rock-salt SZn by HSE12s => calculated band gap 0.88 eV; vs experiment: SZn (phase not stated): band gap = 3.54 eV (300 K, direct)
AlCu2GaTe4 (space group Pc, monoclinic), m/n superlattice, m = 2, n = 2 by HSEsol => calculated band gap 1.44 eV; vs experiment: AlCu2GaTe4 (alloy, I-42d): band gap = 1.42 eV (nanostructure)
rutile O2Ti (space group P42/mnm, tetragonal) by TASK => calculated band gap 2.65 eV; vs experiment: band gap = 3.0 eV (rutile, bulk)
SrCaMgPAs (space group Cmc21) by HSE06 => calculated band gap 1.79 eV
Na2SrCaSb2 (space group P-4m2), 4 + 4 superlattice by HSE06 => calculated band gap 2.14 eV
Ba2Ca2SSeTe2 (space group P-1, triclinic), m/n superlattice, m = 2, n = 2 by HSE06 => calculated band gap 2.23 eV
Al2Co2CuIn2Ni (space group Pmm2, orthorhombic), m/n superlattice, m = 1, n = 1 by LDA => calculated band gap 0.00 eV
B4NbW (space group R3m, rhombohedral), m/n superlattice, m = 1, n = 1 by rSCAN => calculated band gap 0.00 eV
Pt2S2Se6SnZr (space group Pm, monoclinic), m/n superlattice, m = 1, n = 1 by HSE12s => calculated band gap 1.05 eV
As4HgMg4Zn (space group P3m1, trigonal), m/n superlattice, m = 2, n = 2 by HSEsol => calculated band gap 0.52 eV
BaSrLa2N2O2 (space group R3m), 2 + 2 superlattice by BEEF-vdW => calculated band gap 1.24 eV
H2In2SSe (space group P1, triclinic), m/n superlattice, m = 1, n = 1 by rSCAN => calculated band gap 1.82 eV
HSe2V, isolated sheet, bilayer, parallel stacking, Se over V by HISS => calculated band gap 1.97 eV
TaSi (space group Pnma) by HSE06 => calculated band gap 0.00 eV
S2Zr (space group R-3m, rhombohedral) by HSE06 => calculated band gap 1.63 eV; vs experiment: S2Zr (C6, P-3m1): band gap = 1.68 eV (indirect)
F4MnO2Ta (space group P4/mmm, tetragonal), m/n superlattice, m = 2, n = 2 by PBEsol (remark: not the ground state) => calculated band gap 0.00 eV
Ag2AlGaO4 (space group P-3m1, trigonal), m/n superlattice, m = 1, n = 1 by TPSSh => calculated band gap 1.93 eV
GeO6SiSr2 (space group Pmma, orthorhombic), m/n superlattice, m = 2, n = 2 by HSE06 => calculated band gap 2.78 eV
Ga2SbAs (space group P3m1), 1 + 1 superlattice by HSE06 => calculated band gap 0.00 eV; vs experiment: GaAs0.5Sb0.5 (alloy, F-43m): band gap = 0.81 eV
Ba2KP2Rb (space group P-4m2, tetragonal), m/n superlattice, m = 1, n = 1 by DD-RSH-CAM => calculated band gap 1.94 eV
O4SiTi (space group I41md, tetragonal) by r2SCAN => calculated band gap 2.06 eV
STeW, isolated sheet, two monolayers stacked with a 180° twist, sulfur above tungsten by r2SCAN => calculated band gap 0.00 eV
MgS2Se2Sr3 (space group P4mm, tetragonal), m/n superlattice, m = 2, n = 2 by SCAN+rVV10 => calculated band gap 2.53 eV
GeSSe (space group P-4m2, tetragonal), m/n superlattice, m = 2, n = 2 by HSE06+D3(BJ) => calculated band gap 1.03 eV
AsAu2K (space group I-42d, tetragonal) by TASK => calculated band gap 1.40 eV
Al2Co2NbRu2Ta (space group P-4m2, tetragonal), m/n superlattice, m = 2, n = 2 by PBEsol => calculated band gap 0.00 eV
In2S (space group Cmcm) by HSE06 => calculated band gap 0.00 eV
AuHf2In (space group I4/mmm, tetragonal) by TPSS => calculated band gap 0.00 eV
Al2Ca2GePd2Si (space group Pm, monoclinic), m/n superlattice, m = 2, n = 2 by PBEsol => calculated band gap 0.00 eV
BiGeHgSb (space group I212121, orthorhombic), m/n superlattice, m = 1, n = 1 by HSE06 => calculated band gap 0.00 eV
AsCu3S2Se2 (space group Cmm2, orthorhombic), m/n superlattice, m = 1, n = 1 by mTASK => calculated band gap 0.00 eV
ordered Sn0.125Ge0.125Si0.75 (space group I-4, tetragonal), m/n superlattice, m = 3, n = 3 by r2SCAN => calculated band gap 0.62 eV